Calculated properties

We ran r2SCAN on HfNiGe (F-43m) (on the lattice of HfNiSn) and found that its max. atomic spin moment m_s is 0.000 μB.

When rhombohedral SnInAg (R3m) is calculated with r²SCAN+SOC (remark: doubtful: it includes the strain energy of another functional's geometry), the ΔH_f is 0.13 eV per atom.

Experimentally, WC (P-6m2) has a C33 of 972 GPa (single crystal), a C44 of 328 GPa (single crystal), a Poisson's ratio of 0.22 (hexagonal), a longitudinal speed of sound of 6900 m/s, a transverse speed of sound of 3980 m/s and a Debye temperature of 493 K (calorimetric). We ran PBEsol on hexagonal WC (P-6m2) and found that its C33 is 983.9 GPa, its C44 is 320.0 GPa, its polycrystalline Poisson's ratio ν (Hill average) is 0.209, its longitudinal wave velocity of the polycrystalline aggregate is 7.141 km/s, its polycrystalline shear wave velocity is 4.329 km/s and its elastic Debye temperature θ_D is 654.2 K.

When tetragonal ordered CdS0.5Se0.5 (P-4m2) (+2% strain applied along the [001] axis) is calculated with Stillinger-Weber (force field), the strain energy is 2.463 meV atom⁻¹ and the uniaxial normal stress (compression negative) is 1.513 GPa.

When tetragonal Ta3HfC4 (P4/mmm) is calculated with r2SCAN, the calculated band-gap energy is 0.00 eV.

When hexagonal ScBaGeH (P-6m2) is calculated with PET-OMAD-S (machine-learned potential), the atomic volume is 22.1 Å³ per atom.

When HfB2 (P6/mmm) at ambient pressure is measured, the volume is 9.90 Å³/atom (diffraction). When AlB2-type HfB2 (P6/mmm) (at 5 GPa) is calculated with r2SCAN, the atomic volume is 9.7 Å³ per atom.

We ran PBEsol on tetragonal AlCoRhHf (P4mm) and found that its C13 is 148.2 GPa, its C33 is 305.7 GPa, its C44 is 76.42 GPa, its orientationally averaged unscreened plasma frequency is 3.864 eV, its basal-plane Drude plasma energy ħω_p is 4.411 eV and its product of resistivity and electron mean free path, averaged over directions is 13.66 10⁻¹⁶ Ω m².

As measured, TiB2 (P6/mmm) has a C33 of 440 GPa (hexagonal, single crystal, 298 K), a C44 of 250 GPa (single crystal), a Poisson's ratio of 0.11 (298 K), a longitudinal speed of sound of 11.21 km/s (ceramic, hot pressed, 98.5% TiB2, zero void fraction), a transverse speed of sound of 7000 m/s (ceramic) and a Debye temperature of 1217 K (from elastic constants, resonant ultrasound spectroscopy). We ran PBEsol on hexagonal TiB2 and found that its C33 is 476.6 GPa, its C44 is 274.3 GPa, its polycrystalline Poisson's ratio ν (Hill average) is 0.119, its longitudinal wave velocity of the polycrystalline aggregate is 11.68 km/s, its polycrystalline shear wave velocity is 7.681 km/s and its elastic Debye temperature θ_D is 1233 K.

When tetragonal Al2BP3 (I-4m2) (-1% strain applied along the [100] axis) is calculated with HSE06, the calculated band-gap energy is 1.53 eV.

We ran PET-OMAD-S (machine-learned potential) on trigonal Os2RuTi3 (P-3m1) and found that its ΔH_f is -0.70 eV per atom.

We ran GFN1-xTB (tight binding) on tetragonal Ge2SiC (P-4m2) (-2% strain applied along the [001] axis) and found that its atomic volume is 17.8 Å³ per atom.

In the lab, Zn2MgO3 (alloy, P63mc) shows a band gap of 3.99 eV (film, optical transmission). We ran B3LYP on tetragonal Zn2MgO3 (I-4m2) (+4.5% strain applied along the [001] axis) and found that its calculated direct gap E_g,dir is 3.513 eV.

Experiment gives SnO2 (P42/mnm) a band gap of 3.5 eV (n-type electrode). We ran HSE06@PBE on rutile SnO2 (P42/mnm) (+3% biaxial (001) strain at constant perpendicular cell length) and found that its calculated band-gap energy is 2.19 eV.

We ran PBEsol on fluorite-type Ga2Au (+2.4% strain applied along the [001] axis) and found that its D(E) averaged from about 0.2 eV below to about 0.2 eV above E_F is 0.304 states/eV per atom, its average electron speed at the Fermi level is 11.20 10⁵ m/s, its orientationally averaged unscreened plasma frequency is 7.659 eV, its basal-plane Drude plasma energy ħω_p is 7.536 eV, its intraband plasma energy for polarisation parallel to the c axis is 7.899 eV and its product of resistivity and electron mean free path, averaged over directions is 10.22 10⁻¹⁶ Ω m².

When tetragonal ordered Cd0.5Zn0.5S (P-4m2) (under 2 GPa) is calculated with LDA, the hole effective mass m_h* harmonically averaged over directions is 0.302 mₑ.

We ran PBEsol on hexagonal TaW2C3 (P-6m2) and found that its electrical resistivity at 300 K is 24.0 μΩ-cm.

When tetragonal Al5RhMo2 (P4/mmm) is calculated with PET-OMat-S (machine-learned potential), the G_VRH is 66.14 GPa, the VRH Young's modulus is 173.5 GPa, the C11 is 217.2 GPa, the C12 is 150.6 GPa, the C13 is 100.4 GPa and the C33 is 247.2 GPa.

We ran LDA on fluorite CaF2 (under 5 GPa) and found that its hole effective mass m_h* harmonically averaged over directions is 1.800 mₑ.

When Zn3CdTe4 (P-43m) is calculated with PBEsol, the ρ is 5.761 g/cm3, the ⟨d_NN⟩ is 2.660 Å, the a is 6.180 Å, the average distance from Cd to its 4 nearest neighbors is 2.780 Å and the average distance from Zn to its 4 nearest neighbors is 2.643 Å.

We ran LDA on Al4AsP3 (P-43m) and found that its atomic volume is 20.6 Å³ per atom.

We ran PBEsol on trigonal ordered Ga0.5Al0.5N (P3m1) (biaxially strained by -2.4% in the (0001) plane) and found that its a is 3.072 Å, its c is 5.162 Å, its ρ is 4.907 g/cm3, its ⟨d_NN⟩ is 1.888 Å, its d_min(Ga–first shell) is 1.910 Å and its maximum distance from Ga to its first-shell neighbors is 1.951 Å.

When trigonal ordered Mg0.5Zn0.5Se (P3m1) (-1.5% biaxial (0001) strain at constant perpendicular cell length) is calculated with revTPSS, the conduction-band effective mass is 0.15 mₑ.

When epsilon-Ti2N (P42/mnm) is calculated with r2SCAN, the D(E) averaged from about 0.2 eV below to about 0.2 eV above E_F is 0.444 states/eV per atom.